Calculated properties

AuIn$_{2}$SbTe$_{2}$ (space group I$\bar{4}$m2) by DFT-r2SCAN (remark: without LO-TO splitting) -> top zone-centre optical mode 174 cm⁻¹
Si5C (space group P-6m2), -3% uniaxial strain along [1-100] by GFN1-xTB (tight binding) (remark: without LO-TO splitting) -> top zone-centre optical mode 650 cm⁻¹
Ca$_{3}$AlO (space group Pm$\bar{3}$m), +1% strain along [110], no Poisson relaxation by HSE03 (remark: without LO-TO splitting) -> top zone-centre optical mode 281 cm⁻¹
AgCuTl$_{2}$S$_{4}$ (space group I$\bar{4}$2m), under biaxial strain of +1.2% in the (001) plane by DFT-PBEsol (remark: without LO-TO splitting) -> top zone-centre optical mode 287 cm⁻¹
TlInCd$_{2}$F$_{4}$Cl$_{2}$ (space group I4mm), under 2 GPa by DFT-PBEsol (remark: without LO-TO splitting) -> top zone-centre optical mode 429 cm⁻¹
rock-salt PbSe (space group Fm-3m) by N12 (remark: without LO-TO splitting) -> top zone-centre optical mode 11 cm⁻¹ [experimental value: zone-centre TO phonon 44 cm⁻¹ (300 K)]
wurtzite GaP, +1.5% (11$\bar{2}$0) biaxial strain, out-of-plane dimension fixed by DFT-PBEsol (remark: without LO-TO splitting) -> top zone-centre optical mode 350 cm⁻¹ [experimental value: unstrained GaP (F-43m): highest zone-centre phonon 364.8 cm⁻¹ (far-infrared ellipsometry)]
ordered VS$_{1.5}$Te$_{0.5}$ (space group P3m1) by r2SCAN+rVV10 (remark: without LO-TO splitting) -> top zone-centre optical mode 373 cm⁻¹
RbKBr2 (space group Fm-3m) by SOGGA (remark: without LO-TO splitting) -> top zone-centre optical mode 89 cm⁻¹
NbTi3Sb2P2 (space group P3m1) by DFT-PBEsol (remark: without LO-TO splitting) -> top zone-centre optical mode 431 cm⁻¹
CdHgZn$_{2}$Te$_{4}$ (space group Cm), ε_[100] = +2%, uniaxial by Stillinger-Weber (force field) (remark: without LO-TO splitting) -> top zone-centre optical mode 265 cm⁻¹
Sc$_{4}$Zn$_{3}$Si (space group R$\bar{3}$m) by PET-MAD-S 1.6 (machine-learned potential) (remark: without LO-TO splitting) -> top zone-centre optical mode 302 cm⁻¹
InCl (space group Cmcm), under biaxial strain of +1.5% in the (001) plane by DFT-r2SCAN (remark: without LO-TO splitting) -> top zone-centre optical mode 132 cm⁻¹
SrLaCuGa (space group F$\bar{4}$3m) by DFT-PBEsol (remark: without LO-TO splitting) -> top zone-centre optical mode 140 cm⁻¹
Co2HfSi2 (space group I4/mmm) by HSE12s (remark: without LO-TO splitting) -> top zone-centre optical mode 534 cm⁻¹
BaPdCuGa (space group R3m), under biaxial strain of +1.5% in the (0001) plane by DFT-PBEsol (remark: without LO-TO splitting) -> top zone-centre optical mode 192 cm⁻¹
CdTiSO$_{6}$ (space group P312) by DFT-HSE06 (remark: without LO-TO splitting) -> top zone-centre optical mode 791 cm⁻¹
rocksalt ScSe (space group Fm$\bar{3}$m) by MACE-MPA-0 (machine-learned potential) (remark: without LO-TO splitting) -> top zone-centre optical mode 193 cm⁻¹
chalcopyrite CuBS$_{2}$, under biaxial strain of +3% in the (110) plane by r2SCAN+D3(BJ) (remark: without LO-TO splitting) -> top zone-centre optical mode 646 cm⁻¹
Rb$_{2}$Ag$_{2}$TiSe$_{4}$ (space group C222) by DFT-r2SCAN (remark: without LO-TO splitting) -> top zone-centre optical mode 325 cm⁻¹
Pt$_{6}$CdAg$_{3}$ (space group Pm), under biaxial strain of +2.25% in the (010) plane by DFT-r2SCAN (remark: without LO-TO splitting) -> top zone-centre optical mode 191 cm⁻¹
NiCu$_{2}$Pt (space group P4/mmm) by DFT-PBEsol (remark: without LO-TO splitting) -> top zone-centre optical mode 254 cm⁻¹
MoW$_{2}$N$_{6}$ (space group C222) by r2SCAN+D3(BJ) (remark: without LO-TO splitting) -> top zone-centre optical mode 1198 cm⁻¹
SnSi$_{4}$C$_{3}$Ge$_{2}$ (space group Cm) by PET-OMAD-S (machine-learned potential) (remark: without LO-TO splitting) -> top zone-centre optical mode 787 cm⁻¹